DFT results

Measurements on NaH (Fm-3m) find a refractive index of 1.47 (at 589 nm, 298 K). sodium hydride (F-43m) was studied in r²SCAN, of the electrons alone, at long wavelengths, where its index of refraction equals 1.604 and its double refraction equals 0.000.

As measured, PbSeO3 (molybdomenite, monoclinic, P21/m) has a density of 7.07 g/cm³ (directly measured density). PbSeO3 (R3m) was studied in r²SCAN+rVV10, where its density ρ equals 6.77 g/cm^3, its energy relative to competing phases equals 43 meV atom⁻¹ and its cohesive energy (E_coh) equals 3.99 eV atom⁻¹.

Ca₂BeN₂ (I4/mmm) was studied in r2SCAN meta-GGA, where its formation energy per atom equals -1.1 eV atom⁻¹.

chalcopyrite-type silver iron sulfide was studied in r2SCAN meta-GGA, where its electron effective mass for density of states calculations equals 1.39 m_0, its lightest principal electron mass equals 0.98 m_0, its heaviest principal electron mass equals 1.87 m_0, its energy separation to the next conduction band at the CBM equals 0.29 eV, its m*_DOS,h equals 1.87 m_0 and its mh* along the lightest direction equals 0.96 m_0.

Within DFT-LDA, MgZrIr₂ (Fm-3m) is found to have a magnetic moment per atom of 0.0 μB per atom.

Within r2SCAN meta-GGA, the (110) surface plane of tetragonal tin monophosphide is found to have a surface formation energy of 0.5 J m⁻².

La₃AlS₆ (Pnn2) was studied in r2SCAN meta-GGA, where its magnetic moment per atom equals 0.0 μB per atom.

Within r2SCAN meta-GGA, GaGe₃Si₆ (I-4m2) is found to have a formation energy per atom of 0.0 eV atom⁻¹.

In experiments on LiF (Fm-3m), the volume is 8.17 Å³/atom (diffraction) and the formation enthalpy is -616.9 kJ/mol (298 K, NIST-JANAF thermochemical tables). lithium fluoride (P4₂/mnm) (compare: structure) was studied in DFT (PBE), where its equilibrium volume V0 (GGA-PBE) equals 10.83 Å³/atom and its PBE formation energy equals -2.945 eV atom⁻¹.

SrIr₂Ge₂ (I4/mmm) was studied in DFT (PBEsol), where its density ρ equals 11.03 g/cm^3 and its density of states at the Fermi energy equals 0.27 per eV per atom.

Li₄Co₃Ti₂O₉ (C2/m) was studied in r²SCAN+U (remark: the magnetic order is undecided), where its magnetic moment per atom equals 0.5 μB per atom.

KTa2Nb2O6 (P4/mmm) was studied in r²SCAN, from the optical spectrum, where its free-carrier plasma frequency ωp equals 3.42 eV.

Within r²SCAN+rVV10, KVCl₆ (C2/c) is found to have a low-frequency dielectric constant of 16.

Within r2SCAN meta-GGA, Co₃RhN (Pm-3m) is found to have a magnetic moment per atom of 1.3 μB per atom.

Within a calculation of effective masses (r²SCAN on HSE06's structure, without spin-orbit coupling), tetragonal barium cyanamide is found to have an average effective mass of holes of 1.04 m_0, an electron effective mass for density of states calculations of 0.79 m_0, a lightest principal electron mass of 0.37 m_0, a heaviest principal electron mass of 1.21 m_0, an energy separation to the next conduction band at the CBM of 2.41 eV and a m*_DOS,h of 1.44 m_0.

Within r2SCAN meta-GGA, NaAl2Si2 (P-3m1) is found to have a formation energy per atom of 0.0 eV atom⁻¹.